DFT results

We ran MACE-MPA-0 (machine-learned potential) on orthorhombic La2Ir2Ag [Cmmm] and found that its E_form is -0.53 eV/atom. When HfFe6Ge4Si2 [P6/mmm] is calculated with PET-OMat-S (machine-learned potential), the atomic volume is 13.1 Å3/atom. When URe2 [Fd-3m] is calculated with WC, the magnetization M is 0.23 μB/atom. We ran PBEsol on monoclinic Ga2AlAsSe3 [Cm] and found that its electron effective mass is 0.10 mₑ. When orthorhombic CrMn2Ir3 [Amm2] (constrained to the CrIr3Ru2 lattice) is calculated with r²SCAN, the DOS within ~0.2 eV of EF is 0.977 states/eV per atom, the spin polarization P close to the Fermi level is 36.81 % and the largest atomic spin magnetic moment is 3.597 μB. In the lab, Tl2Te (C2/c) shows a volume of 32.68 Å³/atom (293 K, diffraction). When trigonal Tl2Te [P-3m1] is calculated with LDA, the atomic volume is 32.2 Å3/atom. When ordered inverse spinel Zn2TiO4 (+0.75% isotropic strain within the (001) plane) is calculated with HSE06, the strain perpendicular to the (001) plane is -0.969 %. When HfGeO4 [I-4m2] (on the lattice of TiGeO4) is calculated with r²SCAN, the Hill-averaged shear modulus GH is 40.02 GPa, the Young's modulus (Voigt–Reuss–Hill average) is 114.9 GPa, the elastic tensor component C11 is 508.6 GPa, the elastic tensor component C12 is 208.2 GPa and the elastic tensor component C13 is 240.8 GPa. When unstrained Lu2S3 (R-3c) is measured, the band gap is 3.2 eV. We ran MS1 on rhombohedral Lu2S3 [R-3m] ((0001)-plane biaxial strain: +2%, cell clamped out of plane) and found that its calculated electronic band gap is 2.67 eV. We ran PBEsol on PuRu2Si2 [Fmmm] (remark: not the ground state) and found that its longest Pu–X distance (X = first-shell neighbor) is 3.164 Å. We ran PBEsol on monoclinic Mg4AuCu2Al [C2/m] and found that its atomic volume is 16.6 Å3/atom. When monoclinic C4O2Se4 [P21/c] is calculated with PBEsol+D3(BJ), the electron effective mass is 3.72 mₑ. When tetragonal UPd5Al2 [I4/mmm] (+2.25% isotropic strain within the (110) plane) is calculated with PBEsol, the DOS within ~0.2 eV of EF is 1.153 states/eV per atom, the spin polarization P close to the Fermi level is 78.37 %, the strain energy Es is 10.62 meV/atom and the average in-plane normal stress (+ tensile, − compressive) is 4.871 GPa. When orthorhombic Li2AuTaSe2S2 [Fmm2] is calculated with r²SCAN, the calculated electronic band gap is 0.78 eV. We ran r²SCAN on orthorhombic NiAg8In5 [Amm2] ((001)-plane biaxial strain: -1.5%, cell clamped out of plane) and found that its DOS within ~0.4 eV of EF is 0.315 states/eV per atom, its strain energy Es is 5.720 meV/atom and its average in-plane normal stress (+ tensile, − compressive) is -3.449 GPa. In experiments on unstrained Lu2Si2O7 (C2/m), the optical gap is 7.15 eV (10 K, exciton peak in synchrotron VUV luminescence excitation). When monoclinic Lu2Si2O7 [C2/m] (shear strain of +1.12% between the [001] and [010] directions) is calculated with DD-RSH-CAM+SOC, the calculated electronic band gap is 8.67 eV. When rhombohedral ScBiS3 [R3c] ((0001)-plane biaxial strain: +2%, cell clamped out of plane) is calculated with vdW-DF2, the calculated direct band gap is 1.675 eV. We ran MS1 on orthorhombic MgGa2O4 [Cmce] and found that its E_form is -2.18 eV/atom. We ran PET-MAD-S 1.6+D3(BJ) (machine-learned potential) on tetragonal CaSbS2F [P4/nmm] and found that its atomic volume is 20.3 Å3/atom. In experiments on unstrained Cu2MnGeS4 (Pmn21), the ordered moment is 4.3 μB (for Mn, neutron diffraction). When tetragonal Cu2MnGeS4 [I-42m] (+2% isotropic strain within the (001) plane) is calculated with PBEsol, the DOS within ~0.2 eV of EF is 0.104 states/eV per atom, the spin polarization P close to the Fermi level is 6.22 %, the largest atomic spin magnetic moment is 3.989 μB, the strain energy Es is 3.940 meV/atom and the average in-plane normal stress (+ tensile, − compressive) is 1.775 GPa. When rhombohedral WGe4C5 [R3m] is calculated with PBEsol, the DOS within ~0.2 eV of EF is 0.140 states/eV per atom. When monoclinic Sn6S5 [C2/m] is calculated with PET-OMat-S (machine-learned potential) (remark: without LO-TO splitting), the highest-frequency Γ mode without LO–TO splitting is 217 1/cm. When PbCdSe2 [P3m1] is calculated with HSE06, the calculated electronic band gap is 1.41 eV. We ran LDA on cubic MgCo2 [Fd-3m] (up-up-down-down magnetic structure) and found that its calculated electronic band gap is 0.00 eV.